First-principles data

1. triclinic AuPd₄Mn [P1̄]: PBEsol+DMFT largest screened d-shell local moment in the paramagnetic phase 4.089 μ_B, largest instantaneous d-shell magnetic moment 4.167 μ_B
2. tetragonal Co₂RuMgC [P4/mmm], (001) plane strained biaxially by -1.5%: PBEsol average DOS within approximately ±0.2 eV of the Fermi level 0.995 states/eV per atom, spin polarization around the Fermi energy -2.76 %, largest atomic spin magnetic moment 0.172 μ_B, ΔE vs. the undeformed cell 4.229 meV per atom, average in-plane normal stress (+ tensile, − compressive) -5.020 GPa
3. rhombohedral ordered Hg₀.₅Mg₀.₅S [R3m]: r²SCAN lowest zone-centre optic mode frequency (negative when imaginary) 43.98 cm^-1
4. NiGaO3 [P63/mmc]: SCAN+rVV10 (remark: doubtful: it includes the strain energy of another functional's geometry) formation energy -1.6 eV per atom
5. orthorhombic AuYOS [Cmme]: SevenNet-0 (machine-learned potential) bulk modulus K 87 GPa
6. rhombohedral ordered Zr₀.₅Hf₀.₅O₂ [R3̄m]: r2SCANh computed direct band gap 5.027 eV
7. hexagonal NbTe₂ (niobium ditelluride) [P6̄m2], -1% strain applied along the [11̄00] axis: rVV10 average DOS within approximately ±0.4 eV of the Fermi level 0.814 states/eV per atom, ΔE vs. the undeformed cell 0.587 meV per atom, uniaxial stress σ (positive in tension) -0.810 GPa
8. tetragonal Al₂Pt₂Lu [P4/nmm]: SevenNet-0 (machine-learned potential) formation energy -1.1 eV per atom
9. TiWAl10 [P312], +0.5% biaxial strain in the (0001) plane: r²SCAN (remark: doubtful) atomic volume 16 Å3/atom
10. orthorhombic Ag₂Nb [Immm], at the lattice parameters of NbPt₂: r²SCAN bulk modulus K 216 GPa
11. Fe3CuPtNi7 [Pmmm]: PBEsol formation energy -0.1 eV per atom
12. NiCoPd3Al [P-6m2]: PBEsol formation energy -0.2 eV per atom
13. hexagonal Au₂Nb [P6/mmm], (112̄0) plane strained biaxially by -1.5%: r²SCAN atomic volume 17 Å3/atom [measured: unstrained Au2Nb (P6/mmm): volume = 16.69 Å³/atom (diffraction)]
14. tetragonal CoMgC₄N₄Se₄ [I4̄]: HSE06 electron band mass 1.38 m_e
15. 87R-silicon carbide, +0.75% strain applied along the [11̄00] axis: PBEsol atomic volume 10 Å3/atom [measured: unstrained SiC (R3m): volume = 10.34 Å³/atom (diffraction)]
16. monoclinic CH₇P₇O₄ [Pc]: r2SCAN+D3(BJ) electron band mass 2.52 m_e